| formula | symmetry | case | method | remark | calculated maximum gap around the Fermi energy [eV] | calculated ε(lowest unoccupied) − ε(highest occupied) [eV] | measured |
|---|---|---|---|---|---|---|---|
| SnSb2Se2Te2 | No. 160 | Bi_{Te} center (site 2 of 2), 1 in 8 | PBE | - | 0.250 | 0.000 | - |
| Si3Ge5 | No. 156 | - | PBE | - | 0.212 | 0.212 | - |
| In3P2As | No. 44 | neutral V_{As} center, 30-atom cell | PBEsol | - | 0.470 | 0.000 | - |
| W2SSe3 | P3m1 | - | PBE+D3(BJ) | - | 0.815 | 0.815 | - |
| Sc5In2N7 | No. 71 | - | r2SCANh | - | 1.998 | 1.998 | - |
| thorium titanate | No. 15 | - | HSE06 | - | 4.856 | 4.856 | - |
| Mo4Se4TeS3 | No. 8 | - | HSE06 | - | 1.123 | 1.123 | - |
| InAl3AsPSb2 | Pmm2 | neutral Al-on-In antisite, 32-atom cell | HSE06@PBE | - | 1.113 | 1.113 | - |
| Hf4S7O | No. 1 | Cl_{S} center (site 2 of 7), 14.3% Cl | LAK | - | 1.602 | 0.000 | - |
| MgZnO2 | No. 166 | F_{O} center, 1 in 14 | PBE | - | 2.044 | 0.000 | MgZnO2 (alloy, P63mc): band gap 4.5 eV (film) |
| Sc2Ge2Te5 | No. 164 | Sb_{Te} center (next to 3 Sc), 1 in 20 | HSE06 | - | 0.716 | 0.000 | - |
| CaH4CdO4 | - | neutral V_{H} center (site 2 of 2) in a sheet, 20-atom cell | RPBE | - | 2.486 | 0.743 | - |
| WMoS4 | - | neutral W_{Mo} center in a sheet, 36-atom cell | HSE06 | - | 2.273 | 2.273 | - |
| anhydrous lithium hydroxide | No. 129 | Mn_{Li} center, under -1% of biaxial strain in the (001) plane, 1 in 8 | PBE | - | 1.815 | 0.000 | - |
| WMo3Se4Te4 | No. 44 | neutral Te_{i} center, 24-atom cell | PBE0@PBE | - | 1.373 | 1.373 | - |
| monoclinic potassium chlorostannate | - | - | r2SCAN+D3(BJ) | - | 3.389 | 3.389 | - |
| Cd5HgS3Te3 | No. 6 | neutral V_{Cd} center (site 2 of 5), 24-atom cell | PBE+D4 | - | 0.353 | 0.353 | - |
| BiSb3Se2Te4 | Cm | neutral Sb vacancy (site 1 of 3), 30-atom cell | r2SCANh | doubtful: the step to a band edge, which was taken from another method's bands, may not hold here | 0.522 | 0.069 | - |
| Ga3AlN4 | No. 215 | neutral V_{Ga} center, 32-atom cell | PBE | - | 1.370 | 0.415 | Ga3AlN4 (alloy, P63mc): band gap 3.95 eV (film, 106 nm, 300 K, spectroscopic ellipsometry) |
| TiSiC2 | No. 156 | neutral V_{Si} center (site 2 of 2), under -1.5% of biaxial strain in the (0001) plane (on the ordered crystal's own axes), 32-atom cell | PBE0 | doubtful: the cell, or its vacuum, may be too small for this result | 2.295 | 2.295 | - |
| PbSn2SSe2 | P3m1 | Bi substituting for Pb, 1 in 4 | r2SCAN | - | 0.269 | 0.000 | - |
| SiGe | No. 156 | - | HSE06 | - | 1.171 | 1.171 | Si0.5Ge0.5 (alloy, amorphous): optical gap 1.43 eV (film, hydrogenated a-Si,Ge:H, about 50 at.% Ge, magnetron sputtered, Tauc plot) |
| Ge2STe | No. 160 | - | HSE06 | - | 0.884 | 0.884 | - |
| Bi4Se3Te3 | No. 8 | - | HSE06 | - | 0.633 | 0.633 | - |